First-principles data

Ir<sub>2</sub>Co<sub>5</sub> (space group R-3m, No. 166) by DFT-PBEsol → volume 11.8 Å³/atom
triclinic ordered RbTe₀.₅Se₀.₅S₂ (space group P1), -1.2% uniaxial strain along [001] by PET-OMat-S (machine-learned potential) → volume 33.0 Å³/atom
Mg2ZrTiO6 (space group R3) by rigid-ion Morse (force field) → volume 11.0 Å³/atom
InGaAl4Sb4As2 (space group Cm) by DFT-r2SCAN → volume 28.1 Å³/atom
CoAu5 (space group P4/mmm) by EAM (force field) → volume 16.0 Å³/atom
Ga<sub>3</sub>Se<sub>2</sub>S (space group P3m1, No. 156) by PBEsol+D3(BJ) → volume 22.2 Å³/atom
Ni<sub>9</sub>ZnSn<sub>2</sub> (space group P4/mmm, No. 123) by DFT-r2SCAN → volume 12.1 Å³/atom
MnCoC<sub>2</sub> (space group Pm, No. 6) by DFT-PBEsol → volume 7.8 Å³/atom
WRu<sub>6</sub>Ti<sub>5</sub> (space group Cmmm, No. 65) by DFT-r2SCAN → volume 14.5 Å³/atom
Cs<sub>2</sub>PdTe<sub>2</sub> (space group Immm, No. 71) by SevenNet-l3i5+D3(BJ) (machine-learned potential) → volume 37.6 Å³/atom
Ti<sub>7</sub>Mn<sub>2</sub> (space group C2/m, No. 12), biaxially strained by -0.8% in the (001) plane by SevenNet-l3i5 (machine-learned potential) → volume 15.1 Å³/atom
Cs<sub>3</sub>RbOCl<sub>2</sub> (space group Immm, No. 71) by DFT-PBEsol → volume 37.7 Å³/atom
DyRu₂BP (space group Cmcm, No. 63) by HISS → volume 14.6 Å³/atom
In<sub>2</sub>ZrSnF<sub>10</sub> (space group C2/m, No. 12) by DFT-PBEsol → volume 20.5 Å³/atom
SrV<sub>2</sub>MoO<sub>8</sub> (space group C2/m, No. 12), biaxially strained by -2.25% in the (010) plane by DFT-PBEsol → volume 14.4 Å³/atom
PdSiTe (space group Pca2<sub>1</sub>, No. 29), biaxially strained by +2% in the (100) plane by DFT-r2SCAN → volume 20.8 Å³/atom
Mg2ScPd9 (space group R-3m), at 16 GPa by PET-OMat-S (machine-learned potential) → volume 15.7 Å³/atom
Mn<sub>2</sub>Zn<sub>2</sub>N (space group P4/mmm, No. 123) by DFT-PBEsol → volume 12.2 Å³/atom
SnCd<sub>3</sub>Se<sub>4</sub> (space group I4/mmm, No. 139), biaxially strained by -1% in the (001) plane by PET-MAD-S 1.6 (machine-learned potential) → volume 23.6 Å³/atom
S (space group C2/c, No. 15), external pressure of 4 GPa by HSE06+D3 → volume 21.5 Å³/atom; vs measured: S (Fddd) at ambient pressure: volume = 25.76 Å³/atom (298 K, diffraction)
barium platinate (space group No. 63) by DFT-PBEsol → volume 13.5 Å³/atom
Mn<sub>3</sub>CoPd<sub>2</sub> (space group P4/mmm, No. 123) by DFT-PBEsol → volume 13.4 Å³/atom
ordered HgS<sub>0.4</sub>Te<sub>0.6</sub> (space group I-4m2, No. 119) by DFT-r2SCAN → volume 31.6 Å³/atom
BiAs<sub>2</sub>GaSe<sub>2</sub>Te<sub>4</sub> (space group Pm, No. 6) by rev-vdW-DF2 → volume 28.0 Å³/atom